Simulation summary

compound & space group & system & method & remark & result & measured \\
\hline
naumannite (Ag$_2$Se) & - & - & r2SCAN & - & volumetric mass density 8.109 g/cm3; average distance from each atom to its closest neighbor 2.658 Å; unit-cell parameter a 4.438 Å; b lattice parameter 7.065 Å; lattice parameter c 7.698 Å; mean interatomic distance between selenium and its 6 nearest neighbouring atoms 2.736 Å & density = 8 g/cm³, a = 4.336, b = 7.072, c = 7.779 Å (powder, 300 K, synchrotron XRD, on the paper's own axes) \\
La$_2$Ag$_4$ZnIn$_3$ intermetallic & Amm2 & applied [100]–[010] shear of +2.25% & HSE12 & - & strain energy 1.607 meV/atom; shearing stress (τ) 0.903 GPa & - \\
ScRhZn4 & F-43m & +2.4% uniaxial strain along [001], other dimensions held & PBEsol & doubtful & static ε$_r$ 64 & - \\
ScHf$_3$Zr$_2$ intermetallic & P$\bar{6}$2m & - & r2SCAN+SOC & - & formation energy from the elements 0.0 eV/atom & - \\